formula  space group  case  theory  result  lab value
Cd2SSe  P-4m2  -  rev-vdW-DF2  lowest zone-centre optic mode frequency (negative when imaginary) 43.13 1/cm  -
Cd2Sb2O7  Fd-3m  -  DFT (PBEsol)  average volume per atom 12.5 Å³/atom  -
γ-CuBr  F-43m  -1% biaxial strain in the (111) plane  DFT (r2SCAN)  average volume per atom 22.4 Å³/atom  unstrained CuBr (F-43m): volume = 23.09 Å³/atom (diffraction)
NiPdCoFe  Pmmm  +3% biaxial (100) strain at constant perpendicular cell length  DFT (r2SCAN)  density of states within about 0.2 eV of the Fermi energy 0.493 states/eV per atom; spin polarization near the Fermi level -42.95 %; largest local spin magnetic moment μ_spin 3.184 Bohr magnetons  -